First-principles data

- intermetallic TaMoIrRh [Pmmm], at the lattice parameters of WMoIrRh: r2SCAN (remark: doubtful) ⟨v_F⟩ 5.924 10⁵ m/s
- aluminum nitride AlN [F-43m], at a pressure of 6 GPa: LAK V/N 10.2 Å^3/atom [lab value: AlN (P63mc) at ambient pressure: volume 10.43 Å³/atom (diffraction)]
- yttrium lutetium chromium oxide YLuCr2O8 [I-4m2], spins antiparallel between neighbouring (001) planes: PBEsol calculated bandgap 0.00 eV
- strontium copper oxide SrCu2O3 [Pmmn], uniaxial strain ε = -1% along [001]: r2SCAN density of states N(E) averaged over approximately E_F ± 0.4 eV 0.293 states/eV per atom
- intermetallic Mn4Pt2CuAg [C222], (001) biaxial strain, ε = +1%: PBEsol V/N 13.8 Å^3/atom
- lead mercury zinc telluride Pb2Hg2ZnTe5 [I-4m2]: r2SCAN effective mass of electrons 0.36 m0
- manganese cobalt boride Mn2Co21B6 [Fm-3m], (001) biaxial strain, ε = +1.5%: r2SCAN (remark: doubtful) ΔE vs. the undeformed cell 0.721 meV/atom, mean in-plane stress σ_∥ (positive = tensile) 3.843 GPa
- MgHg4S3Se2 [R3m]: MACE-MPA-0 (machine-learned potential) bulk modulus B_0 45 GPa
- La2Cu2AlInGa4 [Pmm2], +1.5% biaxial strain in the (100) plane, other dimensions held: r2SCAN+D4 calculated bandgap 0.00 eV
- C18H4F4N4O4 [P-1]: r2SCAN+D4 lowest ω_opt(Γ) (< 0 if imaginary) 37.75 cm-1, mean electronic dielectric constant ε_∞ 3.303, n_∞ (orientational average) 1.817
- cobalt iodide CoI3 [C2/m], ε = +1.6% along [010], all other strain components zero: rev-vdW-DF2 (remark: doubtful) effective mass of electrons 1.11 m0
- Tl2FeFCl3 [Immm]: CHGNet 0.3.0 (machine-learned potential) (remark: not the ground state) shear modulus (VRH average) 4.71 GPa, modulus of elasticity (Hill average) 12.78 GPa, Poisson's ratio (Voigt–Reuss–Hill average) 0.356, aggregate compressional wave velocity V_P 1.986 km s⁻¹, S-wave velocity of the polycrystalline material 0.940 km s⁻¹, Θ_D (elastic) 106.0 K
- ytterbium copper germanide YbCuGe [P63/mmc]: PBEsol lattice constant a 4.265 Å, lattice parameter c 6.701 Å, D_calc 9.730 g/cm³, average nearest-neighbor distance 2.634 Å [lab value: YbCuGe (hexagonal): density 9.49 g/cm³ (298 K)]
- strontium yttrium hydride SrY2H8 [P4/mmm]: PBEsol V/N 14.3 Å^3/atom
- strontium lead magnesium hydride SrPbMgH6 [P3m1]: LAK formation energy -0.17 eV atom⁻¹
- Pd3Al [I4/mmm]: r2SCAN-L formation energy -0.57 eV atom⁻¹
- WPtS2Se2 [Cm]: HSE06+D3(BJ) (remark: doubtful: it includes the strain energy of another functional's geometry) formation energy -0.30 eV atom⁻¹
- magnesium lanthanum iridium germanide MgLaIrGe2 [I-4m2]: r2SCAN lattice constant a 4.202 Å, lattice parameter c 11.14 Å, D_calc 8.454 g/cm³, average nearest-neighbor distance 2.710 Å, smallest first-neighbour distance of germanium 2.576 Å, maximum first-shell Ge–neighbour separation r_max 2.580 Å
- Hf2TaS5Te [P3m1]: LDA density of states N(E) averaged over approximately E_F ± 0.2 eV 0.367 states/eV per atom
- Ti2CrN3 [I4/mmm]: MACE-MPA-0 (machine-learned potential) V/N 9.2 Å^3/atom
- Ti2V4MoWSi4 [Cm]: r2SCAN lattice constant a 8.514 Å, lattice constant b 6.549 Å, lattice parameter c 6.349 Å, D_calc 6.895 g/cm³, average nearest-neighbor distance 2.502 Å, conventional unit cell angle β 109.8 °
- Hf2TiS4Se2 [P3m1]: PET-MAD-S 1.6+D3(BJ) (machine-learned potential) elastic constant C44 11.21 GPa, Poisson's ratio (Voigt–Reuss–Hill average) 0.222
- β-As2Te3 [R-3m], +2.25% biaxial strain in the (0001) plane, other dimensions held: r2SCAN+D3(BJ) calculated min. direct gap 0.249 eV [lab value: unstrained As2Te3 (C2/m): band gap 1.0 eV (298 K)]
- hafnium chromium nitride HfCrN [P4/nmm]: r2SCAN density of states N(E) averaged over approximately E_F ± 0.2 eV 0.491 states/eV per atom
- intermetallic MgAl [C2/m], at the lattice parameters of MgGa: TPSS density of states N(E) averaged over approximately E_F ± 0.2 eV 0.446 states/eV per atom
- Ac2HfN2Te2 [I4/mmm]: PBEsol (remark: doubtful) mean electronic dielectric constant ε_∞ 11.58, n_∞ (orientational average) 3.404
- C16H6Cl2N4 [P21/c], at a pressure of 1.5 GPa: DSH calculated min. direct gap 3.219 eV
- indium aluminum selenide InAlSe3 [Cmc21], (010) biaxial strain, ε = +1.5%: HSE06+D3 maximum first-shell Al–neighbour separation r_max 2.434 Å, perpendicular strain ε_⊥ along the (010) normal -1.129 %
- intermetallic Zr8W [I4/mmm], (001) biaxial strain, ε_∥ = +1%, ε_⊥ = 0: r2SCAN density of states N(E) averaged over approximately E_F ± 0.2 eV 1.542 states/eV per atom, ΔE vs. the undeformed cell 2.655 meV/atom, mean in-plane stress σ_∥ (positive = tensile) 1.846 GPa
- Ag2ZnSnSeTe3 [Cm]: PBEsol+D3(BJ) V/N 28.5 Å^3/atom
- Ga2Al6P6BiSb [Cm]: LDA (remark: doubtful: the average over energy may be far from the value at the Fermi level itself, and can even change the other way) density of states N(E) averaged over approximately E_F ± 0.4 eV 0.111 states/eV per atom
- Cu3Au-type Pt3Sn, +5.4% [110]/[001] shear strain: r2SCAN average nearest-neighbor distance 2.792 Å, smallest first-neighbour distance of platinum 2.792 Å, maximum first-shell Pt–neighbour separation r_max 2.901 Å